- TiMo2S5Se (Cm), sheet, 1 layer: EV93 (remark: doubtful) E_vac − E_CBM 5.36 eV
- CaPd₂GeSi (No. 107): PET-OMAD-S (machine-learned potential) (remark: without LO-TO splitting) highest Γ-point phonon frequency 338 cm-1
- Mg₅Sc₃ (No. 139): MACE-MPA-0 (machine-learned potential) elastic stiffness constant C44 45.58 GPa, ν (Hill average) 0.270, v_L (polycrystal) 5.961 km s⁻¹, isotropic aggregate V_S 3.346 km s⁻¹, Debye temperature Θ_D from the average sound velocity 390.4 K
- Sr₂Au₄InSn₃ (No. 21), Ga_Au (site 2 of 3), 1 in 12: r2SCAN meta-GGA substitution energy E_sub 0.24 eV
- Ti3CrC4 (R-3m), Ta substituting for Ti (site 2 of 2), 1 in 12: MVS (remark: doubtful: the cells may differ in a second way, such as a distortion that only some of them made, so their differences needn't come from the stated change) D(E) averaged from about 0.4 eV below to about 0.4 eV above E_F 0.308 states/eV per atom, degree of spin polarisation around E_F 29.33 %, total magnetic moment per cell 5.763 μ_B, max. atomic spin moment m_s 1.845 μ_B
- Pd2CuAl (I4/mmm), Fe substituting for Pd, 10% Fe: HSE06 hybrid DFT D(E) averaged from about 0.4 eV below to about 0.4 eV above E_F 0.266 states/eV per atom, degree of spin polarisation around E_F -21.28 %, total magnetic moment per cell 2.486 μ_B, max. atomic spin moment m_s 2.962 μ_B
- CaMn2As2 (P-3m1), Si substituting for As, 1 in 12: r2SCAN meta-GGA (remark: doubtful) total magnetic moment per cell 0.398 μ_B, max. atomic spin moment m_s 4.168 μ_B
- Cd2SeTe (Pmc21), Sb substituting for Se, 1 in 8: HSE06 hybrid DFT substitution energy E_sub 2.33 eV
- HfPd₂In (No. 123), Mg_In, under +1.6% of biaxial strain in the (001) plane (on the ordered crystal's own axes), 1 in 8: rev-vdW-DF2 D(E) averaged from about 0.4 eV below to about 0.4 eV above E_F 0.552 states/eV per atom
- ZrTe (No. 187), S_Te, 1 in 18: r2SCAN meta-GGA D(E) averaged from about 0.4 eV below to about 0.4 eV above E_F 0.227 states/eV per atom
- MgLaCuGa (No. 216), Cd_Mg, 1 in 8: r2SCAN meta-GGA substitution energy E_sub 0.08 eV
- La₄AlSn₃ (No. 25), neutral v_La (next to 7 Sn), 32-atom cell, from the pure elements: r2SCAN meta-GGA E_f 2.85 eV
- CsKNa₂Te₂ (No. 164): HSE12 computed electronic band gap 2.98 eV
- VGa₃ (No. 139): WC (remark: doubtful: it includes the strain energy of another functional's geometry) formation enthalpy -0.21 eV per atom
- Mg₂Sc₃Ag (No. 123), neutral Hᵢ, 24-atom cell, from the pure elements: HSE06 hybrid DFT (remark: doubtful: it includes the strain energy of another functional's geometry) E_f -0.37 eV
- Hf3PtS4Te4 (P2/m): MS-PBEl (remark: doubtful: it includes the strain energy of another functional's geometry) formation enthalpy -0.83 eV per atom
- Ti₄SnSiN₂ (No. 187), C_N, 1 in 8: vdW-DF3-opt1 (remark: doubtful: it includes the strain energy of another functional's geometry) substitution energy E_sub 1.66 eV
- Ag₃VSSe₃ (No. 160), P_S, 1 in 4: HSE06 hybrid DFT (remark: doubtful: it includes the strain energy of another functional's geometry) substitution energy E_sub 1.81 eV
- MgTiTa (No. 129): HSE06 hybrid DFT (remark: doubtful: it includes the strain energy of another functional's geometry) formation enthalpy 0.07 eV per atom
- (010)-oriented CdZn₃Se₂Te₂ surface (No. 8), 10.5 Å film: r2SCAN+D3(BJ) E_vac − E_CBM 3.63 eV
- LaYSc₂O₆ (No. 31): r2SCAN meta-GGA formation enthalpy -3.85 eV per atom
- LaAuZn₂Ge (No. 107), Ni_Au, 1 in 5: DFT (PBEsol) substitution energy E_sub 0.51 eV
- (112̄0)-oriented GeS surface (No. 160), 7.5 Å film: HSE06@PBE E_vac − E_CBM 3.77 eV; vs expt.: GeS (Pnma): electron affinity = 4.11 eV (photoemission ionisation energy minus band gap)
- (100)-oriented BeZnS₂ surface (No. 33), 6.2 Å film: HISS (remark: doubtful: it includes the strain energy of another functional's geometry) surface energy per unit area 0.51 J/m^2
- YGe₂TaO₈ (No. 119), S_O (site 1 of 2), 3.12% S: r2SCAN meta-GGA median of the optical transition energies 8.595 eV
- MgNbRuAl (F-43m), (110) surface, 17.7 Å film: TASK computed electronic band gap 0.00 eV
- Hf₃B₂Bi (No. 194), neutral Hfᵢ, 36-atom cell: DFT (PBEsol) D(E) averaged from about 0.4 eV below to about 0.4 eV above E_F 0.474 states/eV per atom
- (110)-oriented LuFeNO surface (No. 123), 4.6 Å film: DFT (PBEsol) D(E) averaged from about 0.2 eV below to about 0.2 eV above E_F 0.505 states/eV per atom, degree of spin polarisation around E_F -73.98 %, max. atomic spin moment m_s 3.359 μ_B
- BaPtSi3 (I4mm), neutral Pt-on-Si antisite (5-fold site), 25-atom cell: r2SCAN meta-GGA mean outward NN displacement Δr around the defect 0.111 angstrom, largest host-atom relaxation distance 0.192 angstrom
- (111)-oriented Hf₃Si surface (No. 221), 7.3 Å film: r2SCAN meta-GGA surface energy per unit area 1.75 J/m^2
- (110)-oriented In₂Se surface (No. 12), 7.8 Å film: DFT (PBEsol) WF 4.58 eV
- (101)-oriented Ag₄Cu surface (No. 129), 11.3 Å film: HSE06 hybrid DFT (remark: doubtful: it includes the strain energy of another functional's geometry) surface energy per unit area 0.92 J/m^2